Simulation summary

Q: What does LDA give for the (110) surface of La2PdGa (P4/mmm) (5.1 Å film)?
A: The density of states within about 0.2 eV of the Fermi level is 1.175 states/eV per atom.

Q: What does PBEsol give for ZrNbFe2P2 (Pmn21)?
A: The volume is 13.0 Å³ per atom.

Task: estimate the PBEsol result for SrMnGe (P4/nmm).
Answer: density of states within about 0.2 eV of the Fermi level 0.661 states/eV per atom, spin polarisation near the Fermi level -28.84 % and largest spin moment on one atom 2.287 μB
As measured, it has an ordered moment of 3.29 μB (powder, for Mn, neutron diffraction).

Q: What does r2SCAN give for the (010) face of CdZn2O3 (Cc) (5.0 Å film)?
A: The electron affinity is 4.18 eV.

Q: What does r2SCAN+SOC give for substitutional Ge on the P site (Ge_P) in InGa3P2As2 (P-4m2) (1 in 8)?
A: The calculated widest gap near the Fermi level is 0.870 eV and the calculated gap between filled and empty levels is 0.000 eV.

Q: What does r2SCAN+SOC give for SrIrGe3 (I4mm)?
A: The density of states within about 0.2 eV of the Fermi level is 0.344 states/eV per atom.

Q: What does HSE06 give for the (10-11) face of MgZn2N2 (P-3m1) (10.2 Å film)?
A: The ionization potential is 4.20 eV.

Task: estimate the LDA result for the (10-10) face of PtNi3 (R-3m) (5.3 Å film).
Answer: net moment 0.63 μB per atom

Q: What does SevenNet-0 (machine-learned potential) give for La4Ag2As4SO (Cm)?
A: The bulk modulus is 58 GPa.

Q: What does N12-SX give for MgCuP (F-43m)?
A: The calculated band gap is 1.58 eV.

Task: estimate the PBEsol result for the (001) surface of Au3In (Pmmn) (15.4 Å film).
Answer: density of states within about 0.2 eV of the Fermi level 0.294 states/eV per atom

Q: What does HSE06 give for MgPb4S2Se3 (R3m)?
A: The volume is 26.4 Å³ per atom.